[PBEsol] monoclinic Ni3CdO4 in C2/m, #12, +1.5% [100]/[001] shear strain: mean distance to the nearest neighbour = 2.083 Å, shortest distance from Ni to its first shell of neighbours = 2.017 Å, longest distance from Ni to its first shell of neighbours = 2.149 Å
[PBEsol] Sc2GaAlO6 in R3 (remark: doubtful: it includes the strain energy of another functional's geometry): formation energy = -3.05 eV per atom
[LDA] NbMo3C2N2 in Pmm2 (remark: doubtful: it includes the strain energy of another functional's geometry): formation energy = -0.74 eV per atom
[PBE] rhombohedral ZnMgO2 in R-3m, #166, -1% isotropic strain within the (0001) plane: volume = 9.7 Å³ per atom
[SevenNet-l3i5 (machine-learned potential)] tetragonal NbScSr2O6 in P4/mmm, #123 (remark: without LO-TO splitting): highest zone-center phonon = 756 cm⁻¹
[SevenNet-0 (machine-learned potential)] Zn5Se4Te in I-4m2, -2% biaxial strain in the (100) plane: volume = 24.2 Å³ per atom
[PBE] monoclinic Nb2Mo4N3 in C2/m, #12: density of states within about 0.2 eV of the Fermi level = 0.629 states/eV per atom
[r2SCAN] monoclinic NbInBa4O8 in C2/m, #12, +1% isotropic strain within the (100) plane: energy relative to the unstrained cell = 1.736 meV/atom, mean in-plane stress, positive in tension = 1.877 GPa
[r2SCAN] C15 Fe2Zr: formation energy = -0.21 eV per atom; vs lab value: formation enthalpy -75 kJ/mol (give or take 0.021, at 298 K, from a review of thermodynamic studies)
[SevenNet-l3i5+D3(BJ) (machine-learned potential)] trigonal Ga4Se3S in P3m1, #156: shear modulus (Hill average) = 14.32 GPa, Young's modulus (Hill average) = 37.92 GPa, elastic constant C11 = 87.05 GPa, elastic constant C12 = 38.28 GPa, elastic constant C13 = 13.36 GPa, elastic constant C33 = 45.55 GPa
[LDA] MgLaScO4 in I4mm: electron effective mass = 0.61 electron masses
[rVV10] trigonal Ge2Au2Te5 in P-3m1, #164 (remark: without LO-TO splitting): highest zone-center phonon = 143 cm⁻¹